* BeCd2Se3 (space group P3m1): MN12-SX calculated lowest direct band-gap energy E_dir 1.844 eV
* Cs3Ag3Sb2 (space group R-3m): HSE calculated lowest direct band-gap energy E_dir 1.967 eV
* In4AlSb5 (space group I-4m2): LC-ωPBE calculated lowest direct band-gap energy E_dir 4.713 eV
* cubic Rb2SnBr6: DD-r²SCANH calculated lowest direct band-gap energy E_dir 3.877 eV
* CdTe (space group R3m): r²SCAN calculated lowest direct band-gap energy E_dir 1.179 eV; vs observed: CdTe (F-43m): band gap 1.56 eV (0 K)
* Sb4S5 (space group P2_1), under 3 GPa pressure: vdW-DF2 calculated lowest direct band-gap energy E_dir 1.232 eV
* Ba3SrZn2P2Sb2 (space group Pm), in the unit cell of Ba3SrZn2As2Sb2: GGA-PBEsol calculated lowest direct band-gap energy E_dir 0.431 eV
* MgAl2O4 (space group Cmcm): evGW0@r²SCAN calculated lowest direct band-gap energy E_dir 8.647 eV
* AgGa2AsSe2 (space group I-4m2): HSE calculated lowest direct band-gap energy E_dir 0.911 eV
* Mg3CdO4 (space group Pmmm): vdW-DF2 calculated lowest direct band-gap energy E_dir 2.522 eV
* K2ScInO4 (space group P2/m): r²SCAN calculated lowest direct band-gap energy E_dir 3.792 eV
* Ga2Sc3N5 (space group C2/m): mBEEF calculated lowest direct band-gap energy E_dir 1.857 eV
* Rb2LiIrCl6 (space group I4/m): HSE12s (remark: doubtful) calculated lowest direct band-gap energy E_dir 3.332 eV
* MgCdSSe (space group R3m), (0001) plane strained biaxially by -2.25%, remaining dimensions unchanged: HSE calculated lowest direct band-gap energy E_dir 2.369 eV, strain energy 11.26 meV per atom, mean in-plane normal stress in the tension-positive convention -3.058 GPa
* Ti3GeO8 (space group P-4m2): HISS+SOC calculated lowest direct band-gap energy E_dir 4.735 eV
* GaAl2N3 (space group P4/nmm): MGGAC calculated lowest direct band-gap energy E_dir 3.630 eV; vs observed: GaAl2N3 (alloy, P63mc): band gap 4.87 eV (film, optical transmittance and reflectance)